Relaxed structures from a DFT study of Fe on Ta's site in Ta3N5 (Cmcm)

They can include metastable forms and reference structures, such as a clean host or a free molecule. Learned potentials proposed many of the starting structures, and made any amorphous part.

A periodic cell (FeN50Ta29, charge -4, net moment 3 μB), relaxed in HSE06 with forces of up to 0.22 eV/Å left:
80
Lattice="0 -10.2616 0 0 0 10.2984 -9.6807 -5.1308 0" pbc="T T T"
N -9.673 -12.155 0.64
Ta -3.859 -11.629 0.608
Ta -9.678 -6.488 0.607
Ta -5.811 -6.506 0.616
N -5.781 -12.258 0.729
Ta -7.77 -11.666 0.667
N -3.894 -7.128 0.727
Ta -1.889 -6.545 0.669
N -7.743 -7.112 0.756
N -1.94 -1.977 0.757
N -9.674 -14.935 1.166
N -7.745 -9.774 1.219
N -3.87 -9.778 1.219
N -5.814 -4.649 1.22
N -1.937 -4.646 1.219
N -7.648 -12.563 2.572
Fe 0.001 -8.324 2.596
Ta -7.768 -8.238 2.57
Ta -3.875 -8.21 2.571
N -5.812 -7.529 2.571
N -2.031 -7.433 2.573
Ta -5.811 -3.08 2.573
Ta -1.937 -3.113 2.57
N -3.866 -2.41 2.572
N -0.004 -2.446 2.569
N -7.749 -9.773 3.923
N -3.876 -9.779 3.924
N -5.821 -4.649 3.927
N -1.941 -4.646 3.925
N -0.007 -9.812 3.992
N -5.784 -12.256 4.417
N -7.739 -7.112 4.385
N -3.892 -7.129 4.415
N -1.942 -1.98 4.388
N -9.675 -12.157 4.497
Ta -7.773 -11.666 4.473
Ta -3.861 -11.627 4.536
Ta -5.811 -6.503 4.53
Ta -1.891 -6.54 4.475
Ta -9.679 -6.498 4.552
Ta -0.009 -8.899 5.719
Ta -7.745 -8.918 5.758
Ta -3.881 -8.878 5.76
Ta -5.813 -3.753 5.758
Ta -1.937 -3.791 5.757
N -7.733 -13.418 5.904
N -5.816 -8.29 5.913
N -1.937 -8.287 5.9
N -3.868 -3.164 5.922
N -0.004 -3.19 5.918
N -7.694 -10.742 6.372
N -3.857 -10.742 6.368
N -9.673 -5.621 6.396
N -5.8 -5.616 6.368
N -1.979 -5.615 6.373
N -5.804 -12.969 7.723
N -9.675 -12.899 7.725
Ta -7.748 -12.263 7.72
Ta -3.852 -12.288 7.72
N -7.741 -7.826 7.723
N -3.869 -7.846 7.724
Ta -9.667 -7.163 7.72
Ta -5.803 -7.157 7.722
Ta -1.913 -7.136 7.722
N -1.943 -2.694 7.718
N -0.004 -0.496 9.049
N -7.69 -10.742 9.072
N -3.862 -10.743 9.073
N -5.811 -5.615 9.074
N -1.979 -5.613 9.071
N -7.736 -13.422 9.539
N -5.813 -8.287 9.533
N -1.934 -8.288 9.549
N -3.868 -3.164 9.518
N -0.004 -3.186 9.523
Ta -7.748 -8.91 9.679
Ta -3.883 -8.876 9.677
Ta -0.005 -8.904 9.73
Ta -5.81 -3.75 9.685
Ta -1.936 -3.787 9.685

A periodic cell (FeN50Ta29, charge +5), relaxed in HSE06 with forces of up to 0.34 eV/Å left:
80
Lattice="0 -10.2616 0 0 0 10.2984 -9.6807 -5.1308 0" pbc="T T T"
Ta -9.679 -6.794 0.525
Ta -7.75 -11.667 0.61
Ta -3.877 -11.632 0.618
Ta -5.801 -6.501 0.611
Ta -1.928 -6.538 0.606
N -0.001 -7.388 0.707
N -5.85 -12.236 0.817
N -7.719 -7.078 0.81
N -3.83 -7.112 0.825
N -1.963 -1.958 0.803
N -7.78 -9.793 1.19
N -3.868 -9.786 1.219
N -5.825 -4.654 1.217
N -1.891 -4.665 1.19
N -0.004 -9.787 1.994
N -7.977 -12.481 2.572
Ta -7.751 -8.316 2.571
Ta -3.959 -8.259 2.573
Fe -0.004 -7.986 2.567
N -5.796 -7.679 2.574
N -1.7 -7.334 2.574
Ta -1.943 -3.188 2.574
Ta -5.745 -3.123 2.574
N -3.895 -2.541 2.572
N -0.005 -2.487 2.573
N -9.674 -14.916 3.145
N -3.855 -9.788 3.93
N -5.826 -4.652 3.931
N -7.77 -9.793 3.955
N -1.886 -4.664 3.956
N -5.852 -12.237 4.329
N -7.718 -7.08 4.337
N -3.831 -7.11 4.32
N -1.963 -1.961 4.343
N -0.001 -7.387 4.437
Ta -7.755 -11.665 4.538
Ta -3.878 -11.636 4.529
Ta -5.8 -6.499 4.538
Ta -1.928 -6.537 4.542
Ta -9.677 -6.796 4.622
Ta -3.88 -8.906 5.75
Ta -7.689 -8.919 5.769
Ta -5.8 -3.772 5.753
Ta -1.993 -3.784 5.768
N -5.806 -8.274 5.907
N -9.675 -8.246 5.875
N -3.87 -3.15 5.904
Ta -9.68 -13.86 6.003
N -7.714 -13.409 5.956
N -1.962 -8.279 5.954
N 0 -0.415 6.186
N -7.748 -10.729 6.379
N -3.882 -10.744 6.352
N -5.793 -5.613 6.356
N -1.955 -5.598 6.382
N -5.749 -12.911 7.723
Ta -7.583 -12.217 7.726
Ta -3.821 -12.234 7.722
N -7.801 -7.765 7.723
N -3.922 -7.789 7.727
N 0 -7.762 7.724
Ta -5.836 -7.105 7.724
Ta -2.083 -7.082 7.724
Ta -9.67 -6.985 7.717
N -1.869 -2.637 7.72
N -7.737 -10.726 9.065
N -3.872 -10.745 9.089
N -5.795 -5.612 9.091
N -1.948 -5.596 9.065
N 0 -0.421 9.252
Ta -0.001 -8.733 9.44
N -7.716 -13.411 9.493
N -5.806 -8.276 9.542
N -1.961 -8.282 9.498
N -3.871 -3.148 9.541
N -9.676 -8.242 9.567
Ta -7.688 -8.915 9.672
Ta -3.88 -8.908 9.694
Ta -5.801 -3.771 9.693
Ta -1.995 -3.782 9.678

A periodic cell (FeN50Ta29, charge +5, net moment 2 μB), relaxed in HSE06 with forces of up to 0.47 eV/Å left:
80
Lattice="0 -10.2616 0 0 0 10.2984 -9.6807 -5.1308 0" pbc="T T T"
Ta -9.676 -6.813 0.52
Ta -7.72 -11.663 0.631
Ta -3.876 -11.644 0.629
Ta -5.8 -6.503 0.626
Ta -1.954 -6.534 0.633
N -0.002 -7.274 0.683
N -5.815 -12.255 0.758
N -7.725 -7.098 0.8
N -3.867 -7.132 0.759
N -1.954 -1.972 0.796
N -7.745 -9.797 1.2
N -3.872 -9.786 1.225
N -5.831 -4.651 1.223
N -1.94 -4.665 1.2
N -0.009 -9.87 2.003
N -7.79 -12.603 2.573
Ta -7.719 -8.288 2.569
Ta -3.875 -8.254 2.566
Fe -0.003 -7.787 2.57
N -5.779 -7.592 2.576
N -1.893 -7.445 2.573
Ta -1.967 -3.159 2.568
Ta -5.825 -3.122 2.568
N -3.902 -2.454 2.575
N -0.002 -2.504 2.574
N 0.001 -9.873 3.133
N -7.736 -9.795 3.948
N -3.829 -9.78 3.922
N -1.931 -4.666 3.948
N -5.81 -4.647 3.928
N -7.726 -7.102 4.346
N -5.818 -12.249 4.38
N -3.868 -7.135 4.388
N -1.958 -1.981 4.354
Ta -7.723 -11.66 4.515
Ta -3.879 -11.639 4.499
N -0.004 -7.275 4.461
Ta -5.801 -6.502 4.511
Ta -1.953 -6.531 4.51
Ta -9.677 -6.813 4.618
Ta -7.689 -8.923 5.771
Ta -3.889 -8.894 5.774
Ta -5.793 -3.768 5.768
Ta -1.992 -3.79 5.774
N -7.716 -13.419 5.947
N -9.676 -8.256 5.883
N -5.815 -8.284 5.922
N -3.86 -3.148 5.922
Ta -0.001 -8.717 5.987
N -1.958 -8.288 5.953
N -0.001 -0.412 6.175
N -7.727 -10.741 6.37
N -3.893 -10.745 6.354
N -5.81 -5.614 6.356
N -1.978 -5.61 6.372
N -9.678 -12.902 7.724
N -5.747 -12.919 7.723
Ta -7.583 -12.217 7.727
Ta -3.812 -12.225 7.733
N -7.812 -7.76 7.723
N -3.925 -7.803 7.72
Ta -5.857 -7.099 7.73
Ta -2.082 -7.085 7.727
Ta -9.671 -6.966 7.722
N -1.862 -2.634 7.721
N -7.71 -10.739 9.074
N -3.851 -10.738 9.091
N -5.793 -5.613 9.09
N -1.968 -5.607 9.073
N 0.001 -0.412 9.262
N -7.718 -13.419 9.498
Ta -0.001 -8.718 9.458
N -5.816 -8.284 9.525
N -1.958 -8.283 9.5
N -3.862 -3.15 9.528
N -9.677 -8.259 9.56
Ta -7.689 -8.923 9.676
Ta -3.888 -8.888 9.692
Ta -5.795 -3.765 9.69
Ta -1.995 -3.791 9.676

A periodic cell (FeN50Ta29, charge +2, net moment 3 μB), relaxed in HSE06 with forces of up to 0.14 eV/Å left:
80
Lattice="0 -10.2616 0 0 0 10.2984 -9.6807 -5.1308 0" pbc="T T T"
Ta -3.868 -11.629 0.629
Ta -9.675 -6.706 0.563
Ta -5.803 -6.499 0.626
N -5.801 -12.243 0.74
Ta -7.732 -11.68 0.662
N -0.002 -7.277 0.672
N -3.88 -7.121 0.735
Ta -1.941 -6.549 0.665
N -7.731 -7.115 0.793
N -1.947 -1.986 0.79
N -7.767 -9.804 1.209
N -3.872 -9.776 1.219
N -1.912 -4.672 1.208
N -5.816 -4.644 1.216
N -0.005 -9.994 1.952
N -7.703 -12.587 2.573
Ta -7.728 -8.284 2.573
Ta -3.875 -8.238 2.573
Fe -0.009 -8.132 2.582
N -5.793 -7.559 2.574
N -1.986 -7.444 2.574
Ta -1.966 -3.153 2.571
Ta -5.822 -3.105 2.572
N -0.001 -2.524 2.574
N -3.888 -2.436 2.572
N -0.003 -10.03 3.181
N -7.752 -9.802 3.937
N -3.862 -9.776 3.929
N -1.923 -4.67 3.938
N -5.816 -4.643 3.933
N -5.803 -12.243 4.404
N -7.727 -7.119 4.354
N -3.88 -7.121 4.41
N -1.952 -1.99 4.356
Ta -7.731 -11.677 4.494
Ta -3.868 -11.629 4.519
N -0.003 -7.286 4.47
Ta -5.806 -6.497 4.525
Ta -1.947 -6.546 4.489
Ta -9.676 -6.7 4.567
Ta -7.721 -8.916 5.755
Ta -3.898 -8.89 5.752
Ta -5.783 -3.761 5.754
Ta -1.965 -3.782 5.753
N -5.832 -8.289 5.929
N -9.677 -8.212 5.868
N -3.846 -3.16 5.924
N -7.706 -13.416 5.958
Ta -0.002 -8.688 5.971
N -1.969 -8.286 5.959
N -9.678 -5.521 6.193
N -7.732 -10.736 6.362
N -3.859 -10.739 6.356
N -5.815 -5.607 6.36
N -1.96 -5.604 6.362
N -5.737 -12.897 7.725
Ta -7.573 -12.204 7.728
Ta -3.797 -12.226 7.724
N -7.816 -7.758 7.723
N -3.935 -7.776 7.726
N 0.001 -7.738 7.72
Ta -5.86 -7.102 7.724
Ta -2.092 -7.069 7.726
Ta -9.668 -6.971 7.721
N -1.858 -2.626 7.723
N -7.71 -10.734 9.079
N -3.851 -10.738 9.089
N -5.809 -5.607 9.087
N -1.971 -5.603 9.079
N -9.677 -5.513 9.248
N -7.707 -13.416 9.488
Ta -0.005 -8.683 9.467
N -5.835 -8.288 9.521
N -1.97 -8.286 9.488
N -3.846 -3.16 9.525
N -9.677 -8.22 9.574
Ta -7.723 -8.917 9.692
Ta -3.902 -8.888 9.692
Ta -5.783 -3.76 9.69
Ta -1.966 -3.784 9.69

A periodic cell (FeN50Ta29, charge +2, net moment 5 μB), relaxed in HSE06 with forces of up to 0.22 eV/Å left:
80
Lattice="0 -10.2616 0 0 0 10.2984 -9.6807 -5.1308 0" pbc="T T T"
Ta -3.878 -11.643 0.636
Ta -9.677 -6.719 0.59
Ta -5.797 -6.511 0.635
Ta -7.733 -11.654 0.656
N -0.001 -7.143 0.728
Ta -1.943 -6.523 0.658
N -5.809 -12.26 0.77
N -7.725 -7.139 0.779
N -3.874 -7.131 0.769
N -1.956 -2.003 0.778
N -7.742 -9.793 1.214
N -3.861 -9.79 1.243
N -5.829 -4.658 1.242
N -1.944 -4.658 1.214
N -0.008 -9.887 1.303
N -0.002 -2.514 2.547
N -7.768 -12.571 2.601
N -0.011 -9.798 2.553
Ta -7.716 -8.286 2.57
Ta -3.867 -8.244 2.589
N -5.779 -7.598 2.581
Fe -0.006 -7.646 2.625
N -1.918 -7.414 2.601
Ta -1.985 -3.152 2.574
Ta -5.841 -3.112 2.59
N -3.906 -2.466 2.584
N -3.857 -9.776 3.943
N -5.825 -4.645 3.946
N -7.731 -9.796 3.956
N -1.944 -4.662 3.956
N -7.722 -7.103 4.345
N -1.957 -1.97 4.349
N -5.809 -12.249 4.407
N -3.876 -7.123 4.405
Ta -3.87 -11.63 4.536
N -0.003 -7.245 4.514
Ta -5.806 -6.498 4.544
Ta -1.958 -6.529 4.543
Ta -7.721 -11.66 4.551
Ta -9.676 -6.748 4.583
Ta -7.696 -8.923 5.777
Ta -3.877 -8.897 5.773
N -9.675 -8.236 5.841
Ta -5.802 -3.765 5.777
Ta -1.986 -3.79 5.778
N -5.808 -8.29 5.932
N -3.866 -3.16 5.929
N -7.715 -13.407 5.964
Ta -0.001 -8.71 6.036
N -1.959 -8.27 5.963
N -9.679 -5.516 6.107
N -7.739 -10.734 6.402
N -3.869 -10.747 6.37
N -5.801 -5.617 6.372
N -1.95 -5.601 6.402
N -5.773 -12.93 7.748
Ta -3.83 -12.249 7.74
N -7.771 -7.795 7.718
N -3.895 -7.804 7.749
Ta -5.823 -7.123 7.741
N -1.897 -2.66 7.714
N -9.68 -12.966 7.796
Ta -7.636 -12.251 7.777
Ta -9.668 -7.064 7.766
Ta -2.025 -7.115 7.773
N -7.709 -10.744 9.091
N -3.86 -10.75 9.103
N -9.672 -5.611 9.093
N -5.808 -5.619 9.103
N -1.966 -5.61 9.09
N -7.739 -13.428 9.544
N -9.678 -8.263 9.51
N -5.808 -8.299 9.535
N -1.937 -8.295 9.547
N -3.868 -3.167 9.535
Ta -7.704 -8.912 9.68
Ta -3.872 -8.902 9.714
Ta -0.003 -8.872 9.733
Ta -5.808 -3.771 9.714
Ta -1.979 -3.781 9.684

A periodic cell (FeN50Ta29, charge +2, net moment 1 μB), relaxed in HSE06 with forces of up to 0.55 eV/Å left:
80
Lattice="0 -10.2616 0 0 0 10.2984 -9.6807 -5.1308 0" pbc="T T T"
Ta -3.874 -11.639 0.636
Ta -9.678 -6.723 0.574
Ta -5.8 -6.508 0.634
Ta -7.731 -11.658 0.667
N -0.001 -7.156 0.726
Ta -1.944 -6.527 0.672
N -5.799 -12.256 0.756
N -7.725 -7.138 0.781
N -3.882 -7.129 0.752
N -1.954 -2.001 0.781
N -7.748 -9.79 1.216
N -3.86 -9.785 1.237
N -5.826 -4.654 1.236
N -1.938 -4.655 1.215
N -0.002 -9.884 1.364
N -7.726 -12.561 2.59
N -0.007 -9.706 2.594
Ta -7.713 -8.277 2.572
Ta -3.863 -8.243 2.585
Fe -0.007 -7.802 2.611
N -5.785 -7.581 2.581
N -1.962 -7.406 2.591
Ta -5.84 -3.11 2.585
Ta -1.982 -3.145 2.575
N -0.001 -2.474 2.562
N -3.896 -2.45 2.583
N -3.858 -9.776 3.94
N -5.826 -4.646 3.944
N -7.745 -9.801 3.95
N -1.928 -4.667 3.952
N -5.808 -12.251 4.417
N -7.721 -7.105 4.355
N -3.875 -7.127 4.418
N -1.956 -1.972 4.359
Ta -7.73 -11.678 4.521
Ta -3.872 -11.63 4.534
N -0.003 -7.304 4.482
Ta -5.801 -6.498 4.541
Ta -1.947 -6.547 4.514
Ta -9.675 -6.774 4.606
Ta -7.694 -8.939 5.773
Ta -3.882 -8.896 5.771
Ta -5.801 -3.765 5.774
Ta -1.99 -3.805 5.775
N -5.815 -8.298 5.938
N -9.675 -8.246 5.855
N -3.862 -3.169 5.933
N -7.715 -13.414 5.968
Ta -0.002 -8.716 6.035
N -1.961 -8.278 5.967
N -9.679 -5.527 6.134
N -7.746 -10.747 6.392
N -3.866 -10.748 6.368
N -5.804 -5.618 6.37
N -1.946 -5.614 6.394
N -5.767 -12.921 7.744
Ta -3.822 -12.244 7.737
N -7.788 -7.787 7.719
N -3.904 -7.797 7.747
Ta -5.834 -7.119 7.738
N -1.884 -2.65 7.715
Ta -7.624 -12.244 7.767
N 0 -7.837 7.799
Ta -2.039 -7.107 7.765
Ta -9.669 -7.032 7.763
N -7.702 -10.743 9.089
N -3.852 -10.746 9.101
N -9.675 -5.59 9.145
N -5.819 -5.615 9.099
N -1.973 -5.609 9.088
N -7.735 -13.421 9.54
N -9.679 -8.254 9.528
N -5.815 -8.302 9.527
N -1.941 -8.288 9.544
N -3.862 -3.171 9.529
Ta -7.707 -8.917 9.683
Ta -3.882 -8.896 9.71
Ta -0.003 -8.806 9.697
Ta -5.8 -3.767 9.709
Ta -1.978 -3.786 9.686

A periodic cell (FeN50Ta29, charge +4, net moment 3 μB), relaxed in DD-RSH-CAM with forces of up to 0.61 eV/Å left:
80
Lattice="0 -10.2616 0 0 0 10.2984 -9.6807 -5.1308 0" pbc="T T T"
Ta -9.675 -6.803 0.535
Ta -7.71 -11.662 0.635
Ta -3.873 -11.633 0.63
Ta -5.798 -6.499 0.622
Ta -1.96 -6.527 0.633
N -0.004 -7.268 0.683
N -5.81 -12.246 0.757
N -7.723 -7.096 0.802
N -3.869 -7.121 0.767
N -1.954 -1.968 0.796
N -7.744 -9.797 1.199
N -3.869 -9.78 1.221
N -1.937 -4.662 1.197
N -5.823 -4.647 1.218
N -0.01 -9.945 1.993
N -7.759 -12.6 2.572
Ta -7.722 -8.293 2.57
Ta -3.902 -8.262 2.573
Fe -0.002 -7.869 2.573
N -5.786 -7.608 2.573
N -1.914 -7.424 2.573
Ta -1.98 -3.16 2.572
Ta -5.814 -3.127 2.573
N -3.899 -2.466 2.571
N -0.003 -2.519 2.572
N -0.004 -9.938 3.142
N -7.734 -9.797 3.948
N -3.855 -9.78 3.927
N -5.822 -4.647 3.932
N -1.936 -4.661 3.95
N -7.724 -7.098 4.344
N -1.955 -1.97 4.349
N -5.811 -12.245 4.386
N -3.87 -7.121 4.377
Ta -7.713 -11.662 4.516
Ta -3.873 -11.633 4.519
N -0.005 -7.27 4.461
Ta -5.8 -6.499 4.528
Ta -1.961 -6.526 4.516
Ta -9.676 -6.801 4.608
Ta -7.692 -8.922 5.769
Ta -3.889 -8.896 5.751
Ta -5.79 -3.764 5.755
Ta -1.991 -3.786 5.771
N -7.717 -13.416 5.949
N -9.676 -8.251 5.882
N -5.818 -8.282 5.924
N -1.96 -8.282 5.949
N -3.858 -3.152 5.922
Ta -0.002 -8.716 5.989
N -9.679 -5.538 6.177
N -7.722 -10.739 6.369
N -3.869 -10.738 6.352
N -5.804 -5.608 6.356
N -1.973 -5.605 6.372
N -5.744 -12.903 7.724
Ta -7.575 -12.22 7.725
Ta -3.808 -12.216 7.724
N -7.811 -7.757 7.724
N -3.927 -7.783 7.725
N 0 -7.776 7.724
Ta -5.847 -7.095 7.723
Ta -2.091 -7.086 7.725
Ta -9.667 -6.967 7.723
N -1.86 -2.625 7.723
N -7.711 -10.738 9.075
N -3.855 -10.739 9.091
N -5.802 -5.609 9.089
N -1.976 -5.604 9.073
N -9.678 -5.539 9.264
N -7.718 -13.417 9.498
Ta -0.004 -8.716 9.457
N -5.819 -8.283 9.524
N -1.96 -8.283 9.5
N -3.86 -3.152 9.526
N -9.677 -8.254 9.561
Ta -7.693 -8.921 9.673
Ta -3.892 -8.897 9.692
Ta -5.792 -3.765 9.688
Ta -1.995 -3.785 9.673

A periodic cell (FeN50Ta29, charge +3), relaxed in DD-RSH-CAM with forces of up to 0.20 eV/Å left:
80
Lattice="0 -10.2616 0 0 0 10.2984 -9.6807 -5.1308 0" pbc="T T T"
Ta -9.677 -6.805 0.52
Ta -3.872 -11.628 0.63
Ta -5.8 -6.505 0.627
N -5.801 -12.251 0.744
Ta -7.722 -11.685 0.66
N -0.001 -7.297 0.682
N -3.878 -7.134 0.743
Ta -1.949 -6.556 0.666
N -7.727 -7.098 0.8
N -1.953 -1.968 0.795
N -7.751 -9.802 1.204
N -3.862 -9.778 1.224
N -5.823 -4.651 1.214
N -1.924 -4.67 1.203
N -0.009 -9.835 2.028
N -7.73 -12.596 2.571
Ta -7.716 -8.283 2.57
Ta -3.872 -8.242 2.575
Fe -0.004 -7.9 2.572
N -5.79 -7.579 2.575
N -1.96 -7.439 2.572
Ta -1.977 -3.154 2.57
Ta -5.828 -3.111 2.568
N -3.892 -2.452 2.57
N -0.002 -2.487 2.571
N 0.001 -9.825 3.156
N -7.742 -9.801 3.941
N -3.856 -9.782 3.927
N -1.931 -4.668 3.943
N -5.823 -4.647 3.926
N -7.726 -7.1 4.346
N -1.951 -1.97 4.349
N -5.803 -12.256 4.397
N -3.881 -7.131 4.402
Ta -7.726 -11.685 4.49
Ta -3.872 -11.633 4.516
N -0.004 -7.291 4.465
Ta -1.953 -6.554 4.482
Ta -5.801 -6.496 4.524
Ta -9.677 -6.804 4.62
Ta -7.694 -8.938 5.76
Ta -3.895 -8.896 5.75
Ta -5.785 -3.771 5.752
Ta -1.99 -3.805 5.761
N -9.676 -8.252 5.877
N -5.828 -8.292 5.929
N -3.851 -3.166 5.922
N -7.707 -13.422 5.954
Ta -0.002 -8.69 5.986
N -1.968 -8.29 5.953
N -9.679 -5.53 6.174
N -7.721 -10.746 6.363
N -3.867 -10.743 6.351
N -5.808 -5.614 6.359
N -1.969 -5.614 6.365
N -9.68 -12.879 7.721
N -5.734 -12.902 7.72
Ta -7.564 -12.219 7.724
Ta -3.796 -12.222 7.723
N -7.823 -7.751 7.725
N -3.937 -7.782 7.726
Ta -5.861 -7.099 7.726
Ta -2.099 -7.083 7.723
Ta -9.668 -6.952 7.725
N -1.85 -2.619 7.724
N -7.71 -10.746 9.077
N -3.857 -10.745 9.088
N -5.804 -5.611 9.091
N -1.983 -5.614 9.078
N -9.679 -5.525 9.268
N -7.709 -13.423 9.489
Ta -0.005 -8.688 9.452
N -5.829 -8.295 9.521
N -1.969 -8.291 9.492
N -3.851 -3.164 9.523
N -9.677 -8.256 9.569
Ta -7.695 -8.938 9.679
Ta -3.898 -8.899 9.693
Ta -5.788 -3.764 9.689
Ta -1.993 -3.806 9.681

A periodic cell (FeN50Ta29, charge +3, net moment 4 μB), relaxed in DD-RSH-CAM with forces of up to 0.78 eV/Å left:
80
Lattice="0 -10.2616 0 0 0 10.2984 -9.6807 -5.1308 0" pbc="T T T"
Ta -9.676 -6.801 0.529
Ta -7.716 -11.67 0.639
Ta -3.871 -11.625 0.634
Ta -5.8 -6.495 0.628
Ta -1.958 -6.541 0.645
N -5.802 -12.245 0.742
N -0.002 -7.262 0.651
N -3.88 -7.125 0.738
N -7.728 -7.098 0.8
N -1.95 -1.969 0.796
N -7.746 -9.799 1.202
N -3.865 -9.774 1.221
N -1.935 -4.667 1.2
N -5.821 -4.643 1.218
N -0.009 -9.979 2.001
N -7.711 -12.593 2.572
Ta -7.718 -8.285 2.571
Ta -3.879 -8.239 2.574
Fe -0.003 -7.945 2.572
N -5.791 -7.565 2.573
N -1.977 -7.44 2.573
Ta -1.976 -3.156 2.571
Ta -5.818 -3.109 2.573
N -0.001 -2.529 2.573
N -3.889 -2.442 2.571
N 0 -9.975 3.143
N -7.738 -9.799 3.946
N -3.857 -9.776 3.927
N -1.934 -4.667 3.947
N -5.819 -4.643 3.931
N -7.728 -7.099 4.345
N -1.95 -1.971 4.349
N -5.802 -12.246 4.402
N -3.88 -7.125 4.406
Ta -7.719 -11.671 4.511
Ta -3.871 -11.627 4.515
N -0.003 -7.262 4.495
Ta -5.803 -6.494 4.522
Ta -1.959 -6.54 4.504
Ta -9.677 -6.799 4.615
Ta -3.898 -8.892 5.75
Ta -7.696 -8.93 5.766
Ta -5.783 -3.763 5.752
Ta -1.99 -3.797 5.766
N -9.677 -8.257 5.883
N -5.828 -8.284 5.929
N -3.851 -3.157 5.924
N -7.708 -13.42 5.958
Ta -0.003 -8.689 5.988
N -1.967 -8.29 5.958
N -9.678 -5.533 6.176
N -7.707 -10.739 6.37
N -3.867 -10.739 6.351
N -5.808 -5.607 6.356
N -1.989 -5.608 6.371
N -5.732 -12.901 7.723
Ta -7.56 -12.217 7.725
Ta -3.797 -12.215 7.724
N -3.939 -7.783 7.725
N -7.818 -7.75 7.724
N 0 -7.743 7.723
Ta -5.859 -7.092 7.723
Ta -2.104 -7.081 7.724
Ta -9.668 -6.95 7.722
N -1.855 -2.619 7.723
N -7.694 -10.738 9.072
N -3.856 -10.739 9.091
N -5.805 -5.608 9.088
N -1.989 -5.607 9.072
N -9.678 -5.533 9.266
N -7.709 -13.421 9.489
Ta -0.005 -8.689 9.456
N -5.829 -8.284 9.52
N -1.968 -8.29 9.49
N -3.853 -3.157 9.523
N -9.678 -8.259 9.562
Ta -7.697 -8.93 9.676
Ta -3.901 -8.892 9.693
Ta -5.785 -3.765 9.691
Ta -1.993 -3.797 9.676

A periodic cell (FeN50Ta29, charge +2, net moment 1 μB), relaxed in DD-RSH-CAM with forces of up to 0.33 eV/Å left:
80
Lattice="0 -10.2616 0 0 0 10.2984 -9.6807 -5.1308 0" pbc="T T T"
Ta -3.873 -11.641 0.637
Ta -9.679 -6.734 0.581
Ta -5.801 -6.511 0.636
Ta -7.731 -11.665 0.66
N -0.001 -7.188 0.723
Ta -1.944 -6.535 0.665
N -5.802 -12.263 0.758
N -7.722 -7.15 0.78
N -3.881 -7.137 0.755
N -1.958 -2.011 0.78
N -7.764 -9.8 1.218
N -3.862 -9.789 1.244
N -5.827 -4.658 1.241
N -1.921 -4.665 1.216
N -0.004 -9.932 1.305
N -0.011 -9.655 2.504
N -7.729 -12.524 2.602
Ta -7.715 -8.284 2.57
Ta -3.866 -8.237 2.592
Fe -0.007 -7.688 2.627
N -5.782 -7.596 2.581
N -1.959 -7.365 2.602
Ta -1.982 -3.152 2.574
Ta -5.838 -3.103 2.591
N -3.9 -2.465 2.583
N -0.002 -2.479 2.557
N -3.855 -9.776 3.942
N -5.827 -4.644 3.944
N -7.738 -9.797 3.958
N -1.934 -4.662 3.959
N -7.722 -7.103 4.347
N -5.799 -12.254 4.418
N -3.886 -7.13 4.42
N -1.955 -1.969 4.352
Ta -7.717 -11.669 4.539
Ta -3.865 -11.629 4.537
N -0.004 -7.259 4.518
Ta -5.809 -6.495 4.545
Ta -1.961 -6.536 4.532
Ta -9.675 -6.787 4.617
Ta -7.689 -8.934 5.781
Ta -3.883 -8.894 5.773
Ta -5.798 -3.765 5.775
Ta -1.995 -3.8 5.785
N -9.675 -8.253 5.863
N -5.813 -8.292 5.939
N -3.863 -3.164 5.934
N -7.711 -13.412 5.969
Ta -0.002 -8.705 6.038
N -1.964 -8.277 5.97
N -9.678 -5.519 6.113
N -7.724 -10.737 6.403
N -3.867 -10.746 6.367
N -5.803 -5.617 6.372
N -1.969 -5.604 6.405
N -5.764 -12.923 7.744
Ta -3.82 -12.242 7.741
N -7.78 -7.787 7.72
N -3.906 -7.801 7.748
Ta -5.834 -7.118 7.742
N -1.891 -2.652 7.713
N -9.68 -12.966 7.797
Ta -7.617 -12.246 7.768
Ta -2.045 -7.112 7.766
Ta -9.667 -7.046 7.771
N -3.857 -10.751 9.104
N -7.695 -10.748 9.091
N -9.675 -5.606 9.122
N -5.811 -5.62 9.104
N -1.983 -5.614 9.09
N -7.731 -13.431 9.529
N -9.678 -8.268 9.513
N -5.814 -8.306 9.528
N -1.943 -8.296 9.533
N -3.862 -3.174 9.529
Ta -7.707 -8.921 9.685
Ta -3.881 -8.902 9.716
Ta -0.002 -8.835 9.676
Ta -5.8 -3.772 9.714
Ta -1.977 -3.791 9.688
